Simulation summary

At the rev-vdW-DF2 level, KBaB5O9 (P21/c) shows a calculated energy gap of 4.98 eV.
According to DD-r2SCANH with spin-orbit coupling, Sr2Bi2O5 (strontium bismuth oxide) (Pnma, #62) (on the r2SCAN structure) has a calculated energy gap of 4.05 eV.
In experiments on Ga4SnSe7 (Pc), the band gap is 2.55 eV (monoclinic, single crystal). At the r2SCAN0 level, Ga4SnSe7 (gallium tin selenide) (Pc, #7) shows a calculated energy gap of 3.49 eV.
Experimentally, SbSI (Pnma) has a band gap of 1.89 eV (paraelectric orthorhombic Pnma, single crystal, 300 K, optical absorption spectroscopy). According to HSE06+D3, paraelectric SbSI has a calculated energy gap of 2.19 eV.
As measured, Mg3Sb2 (P-3m1) has a band gap of 0.82 eV (α, 298 K). According to HSE06, Mg3Sb2 (P-3m1) (on the r2SCAN+rVV10 structure) has a calculated energy gap of 0.62 eV.
When BiCu3S3 (P212121) is measured, the optical gap is 1.4 eV (direct forbidden Tauc fit, optical absorption). At the LAK level, wittichenite (BiCu3S3) (on the r2SCAN structure) shows a calculated energy gap of 1.11 eV.
Experiment gives MgTiO3 (R-3) a band gap of 3.7 eV (geikielite). According to SCAN, geikielite (MgTiO3) has a calculated energy gap of 4.07 eV.
As measured, FeTe2 (Pnnm) has a band gap of 0.35 eV (electrical transport). According to LAK, marcasite FeTe2 (Pnnm, #58) has a calculated energy gap of 0.00 eV.
At the HISS level, NaBaP3O9 (P212121, #19) (on the r2SCAN structure) shows a calculated energy gap of 8.54 eV.
At the r2SCAN0 level, β-K2SO4-type Tl2SeO4 (remark: it relaxed far from the starting structure) shows a calculated energy gap of 5.58 eV.
When KBiSe2 (R-3m) is measured, the band gap is 1.09 eV (powder, diffuse reflectance). At the B3LYP level, α-NaFeO2-type KBiSe2 (on the r2SCAN+rVV10 structure) shows a calculated energy gap of 2.15 eV.
According to HSE06+D3, hübnerite (MnWO4) (remark: D3 may have made this false) has a calculated energy gap of 3.39 eV.
Measurements on OsSb2 (Pnnm) find a band gap of 0.2 eV. At the G0W0 from r2SCAN level, OsSb2 (Pnnm) (on the r2SCAN structure) shows a calculated energy gap of 0.86 eV.
In experiments on PbSe (Fm-3m), the band gap is 0.27 eV (halite). At the QSGW level, rock-salt PbSe (Fm-3m) (on the r2SCAN+rVV10 structure) shows a calculated energy gap of 1.00 eV.
At the PBE0 level, BaV2O6·H2O (P212121, #19) shows a calculated energy gap of 5.66 eV.
Experimentally, GaP (F-43m) has a band gap of 2.26 eV (cubic, 300 K). According to r2SCANh, GaP (gallium phosphide) has a calculated energy gap of 2.32 eV.
In experiments on SrIn2O4 (Pnma), the band gap is 3.6 eV (tunnel structure). According to GLLB-SC, SrIn2O4 (strontium indium oxide) (Pnma, #62) (on the r2SCAN structure) has a calculated energy gap of 4.06 eV.
Measurements on Sr2CdGe2OS6 (P-421m) find a band gap of 3.13 eV (powder, 295 K, diffuse reflectance). At the r2SCAN0 level, melilite-type Sr2CdGe2OS6 (on the r2SCAN structure) shows a calculated energy gap of 4.59 eV.
Experiment gives Sr4V2O4(Se2O5)(SeO3)4 (Fdd2) a band gap of 2.66 eV (powder, UV-vis diffuse reflectance). According to HSE06, Sr4V2O4(Se2O5)(SeO3)4 (Fdd2, #43) (on the r2SCAN structure) has a calculated energy gap of 4.15 eV.
When Gd4GaSbS9 (Aea2) is measured, the band gap is 2.41 eV (orthorhombic). According to r2SCANh, Gd4GaSbS9 (Aea2) has a calculated energy gap of 3.14 eV.
At the PBE level, BaAl4Se7 (barium aluminum selenide) (Pc, #7) shows a calculated energy gap of 2.45 eV.
Experimentally, Ba5Ta4O15 (P-3m1) has a band gap of 3.9 eV (layered perovskite type, powder). According to HSE06, corrected for spin-orbit coupling, hexagonal perovskite Ba5Ta4O15 has a calculated energy gap of 4.54 eV.
Experiment gives OsAs2 (Pnnm) an optical gap of 0.9 eV (298 K, diffuse reflectance). According to PBE0, marcasite-type OsAs2 (on the r2SCAN structure) has a calculated energy gap of 1.94 eV.
As measured, AuTeI (P21/c) has an optical gap of 0.9 eV (approximate value, spectral reflectance). According to HISS, AuTeI (P21/c, #14) (on the r2SCAN+rVV10 structure) has a calculated energy gap of 1.54 eV.
According to r2SCAN+D3, baghdadite (Ca3ZrSi2O9) has a calculated energy gap of 5.25 eV.
In experiments on SbO2 (Pna21), the band gap is 3.26 eV (powder, UV-vis absorption at room temperature). According to r2SCANh, α-SbO2 has a calculated energy gap of 3.38 eV.
At the HSE06+D3 level, CaC2-type BaO2 shows a calculated energy gap of 3.72 eV.
When CsErZnSe3 (Cmcm) is measured, the optical gap is 2.56 eV (for the face normal to the 10.9 Å axis, at an unstated temperature, by optical absorption, on a single crystal). According to revPBE, CsErZnSe3 (cesium erbium zinc selenide) (Cmcm, #63) (remark: 4f levels left out) has a calculated energy gap of 2.24 eV.
Experimentally, As2O3 (P21/c) has a band gap of 4.0 eV (monoclinic). At the r2SCAN with spin-orbit coupling level, claudetite (As2O3) (on the r2SCAN+rVV10 structure) shows a calculated energy gap of 4.23 eV.
Experiment gives RbSn2Br5 (I4/mcm) a band gap of 3.08 eV (powder, diffuse reflectance). According to r2SCAN0, RbSn2Br5 (rubidium tin bromide) (I4/mcm, #140) (on the r2SCAN+rVV10 structure) has a calculated energy gap of 3.91 eV.
At the PBE0 level, Ba3Ho2P4S16 (Pbcn, #60) (remark: 4f levels left out) shows a calculated energy gap of 4.18 eV.
Experiment gives Tl2Te3 (C2/c) a band gap of 0.7 eV (single crystal, conductivity and Hall effect). At the BEEF-vdW level, Tl2Te3 (thallium telluride) (Cc, #9) shows a calculated energy gap of 0.60 eV.